Computed values

When Ag4 Ba3 Mg4 (Immm, no. 71) is calculated with r²SCAN, the theoretical density is 4.96 g cm⁻³, the energy above the lowest-energy combination of other phases is 20 meV atom⁻¹, the cohesive energy per atom is 2.42 eV atom⁻¹ and the N(E_F) is 0.56 per eV per atom.

We ran r²SCAN on an interstitial S atom in Al8 Ni1 Sc2 (P4/mmm, no. 123) and found that its E_b of one added S atom is -1.41 eV, its V(host + one S atom) − V(host) is 18.9 Å3 and its change in total magnetic moment of the cell on adding one S atom is 0.00 Bohr magnetons.

We ran r2SCAN+rVV10 on Cr15 O88 S1 Ta16 (R3m, no. 160) and found that its formation enthalpy is -2.37 eV atom⁻¹.

In the lab, NiS (R3m) shows a volume of 13.96 Å³/atom (diffraction). When millerite (NiS) (R3m) is calculated with r²SCAN, the cell volume per atom is 13.9 Å^3/atom.

We ran RPBE on the (116) surface of Ba1 Cu2 Sb2 (I4/mmm, no. 139) (remark: on (116), O next to Ba and Cu, H to Ba, Cu and Sb) and found that its DFT-RPBE energy of side-by-side H₂O dissociation products is 0.03 eV.

When Cr1 I1 Se1 (Pmmn, no. 59) is calculated with r2SCAN+rVV10 (remark: the magnetic order is undecided), the largest atom-resolved magnetic moment is 2.94 Bohr magnetons, the saturation magnetization is 0.43 T and the min(E_non-FM) − E_FM is 0.0 meV per magnetic atom.

When Bi3 In5 (I4/mcm, no. 140) is calculated with r2SCAN+rVV10, the magnetic moment per atom is 0.00 Bohr magnetons per atom.

When Cs2 S3 Si1 (C2/m, no. 12) is calculated with DD-RSH-CAM with spin-orbit coupling, the calculated band gap is 5.47 eV.